* BaPd (space group Cmcm): PBE formation energy -0.56 eV/atom
* rhombohedral La2NiMnO6: r2SCAN+U formation energy -2.84 eV/atom
* TiW2Os3N2 (space group P-3m1): r2SCAN formation energy -0.53 eV/atom
* CaAgAs (space group P4/nmm): r2SCAN formation energy -0.85 eV/atom
* CeCuAs2 (space group P4/nmm): r2SCAN formation energy -0.95 eV/atom
* AuBe5-type ZrNi5 (space group F-43m): r2SCAN formation energy -0.30 eV/atom [experimental value: formation enthalpy -209.9 kJ/mol (powder, calorimetry)]
* Tl3SbO3 (space group P213): r2SCAN+rVV10 formation energy -0.98 eV/atom
* MgRhCu4 (space group Cmmm): r2SCAN formation energy -0.11 eV/atom